According to hybrid DFT (HSE06), ZrV2Ru3 [P4/mmm] (remark: doubtful: it includes the strain energy of another functional's geometry) has a ΔHf of -0.5 eV/atom. According to DFT (r2SCAN), Si₂CN₄ [Aea2] (+1% isotropic strain within the (001) plane) has a first-shell Si bond distance (max.) of 1.739 angstrom and an out-of-plane strain normal to (001) of -0.455 %. According to DFT (LDA), CrSiTe₃ [R-3] has a net magnetic moment μ of 0.6 Bohr magnetons per atom. Measurements on it find a saturation moment per atom of 0.572 μB (single crystal, 2 K, SQUID magnetometry). According to DFT (r2SCAN), SrMg2Hf2O7 [I4/mmm] has a directionally averaged hole effective mass (harmonic mean) of 1.659 mₑ. At the DFT (PBEsol) level, SnHfO₃ [R3m] shows an elastic-constant Debye temperature TD of 356.2 K. At the PBEsol+D3(BJ) level, LuCuSn [P6₃/mmc] (remark: doubtful: it includes the strain energy of another functional's geometry) shows a ΔHf of -0.5 eV/atom. According to SevenNet-0 (machine-learned potential), CaGeIn₄O₈ [R3m] has a min. optical phonon freq. at Γ (imag. as negative) of 76.95 1/cm. At the B1WC level, Na2MgZnAs2 [P-4m2] shows a calculated VBM–CBM gap of 1.1 eV.